First-principles data

crystal & symmetry & system & method & remark & result & measured \\
\hline
Ca$_3$La$_3$AlGa$_2$Si$_3$ & C2, no. 5 & - & DFT (PBEsol) & - & speed of sound (longitudinal, polycrystalline) 4.878 km s⁻¹; aggregate shear-wave velocity V$_S$ 2.835 km s⁻¹; Θ$_D$ (elastic) 318.9 K & - \\
MoGaO4 & I41md & - & HSE12 & - & maximum spin magnetic moment on a single atom 0.619 μ_B & - \\
TaPt$_2$Cu & I4/mmm, no. 139 & - & PET-OMAD-S (machine-learned potential) & - & bulk elastic modulus 239 GPa & - \\
LiScC & F$\bar{4}$3m, no. 216 & - & PET-OMat-S (machine-learned potential) & without LO-TO splitting & highest-frequency Γ mode without LO–TO splitting 497 1/cm & - \\
KScS2 & P-3m1 & - & rMS-RPBEl & - & electron band mass 0.92 m_e & - \\
In2Si2O7 & C2/m & -2.4% uniaxial strain along [010], other dimensions held & DFT (r2SCAN) & without LO-TO splitting & highest-frequency Γ mode without LO–TO splitting 1158 1/cm & unstrained In2Si2O7 (C2/m): highest zone-centre phonon 1175 cm⁻¹ (infrared spectroscopy) \\
RbSnInBr2Cl4 & C2 & - & DFT (PBEsol) & - & mean high-frequency relative permittivity 3.257; mean long-wavelength refractive index 1.805 & - \\
HgHfCl$_6$ & R$\bar{3}$, no. 148 & +1.5% [0001] uniaxial strain & r2SCAN+D3(BJ)-ATM & - & V/N 25.3 Å^3/atom & - \\
KNa$_2$TlBrCl$_3$ & Pm, no. 6 & +3% biaxial strain parallel to (001), zero out-of-plane strain & DFT (PBEsol) & without LO-TO splitting & highest-frequency Γ mode without LO–TO splitting 155 1/cm & - \\
Ti3MoN2 & Imma & on the lattice of HfTi3N2 & DFT (r2SCAN) & without LO-TO splitting & highest-frequency Γ mode without LO–TO splitting 556 1/cm & - \\
hexagonal zirconium monoxide & - & shear strain of +3.6% between the [0001] and [1$\bar{1}$00] directions & hybrid DFT (HSE06) & - & D(E) averaged from about 0.2 eV below to about 0.2 eV above E$_F$ 0.018 states/eV per atom; strain energy 7.451 meV atom⁻¹; shearing stress (τ) 5.219 GPa & - \\
HfPtZn & P$\bar{6}$2m, no. 189 & - & DFT (r2SCAN) & - & calculated density 14.26 g/cc; mean nearest-neighbor separation 2.667 Å; unit-cell parameter a 7.128 Å; cell length c 3.486 Å; average bond length from Hf to its 11 closest atoms 2.920 Å & - \\
Co6Zn3Si2Ge & Cmmm & -2% biaxial strain in the (001) plane & HSE12 & - & V/N 10.7 Å^3/atom & - \\
Sc$_2$IrCu & Immm, no. 71 & - & DFT (r2SCAN) & - & V/N 16.7 Å^3/atom & - \\
VTaC & P2$_1$/m, no. 11 & - & DFT (PBEsol) & - & lowest zone-center optical phonon frequency (negative if imaginary) 142.4 1/cm; λ$_{ep}$ 0.178; electronic mean free path ℓ at 300 K 10.19 nm & - \\
Li2CdSnSe2Te2 & C2 & - & SevenNet-0 (machine-learned potential) & - & arithmetic mean of the Voigt and Reuss shear moduli 8.85 GPa; E$_{VRH}$ 23.69 GPa; ν$_{VRH}$ 0.338; speed of sound (longitudinal, polycrystalline) 2.814 km s⁻¹; aggregate shear-wave velocity V$_S$ 1.392 km s⁻¹; Θ$_D$ (elastic) 149.9 K & - \\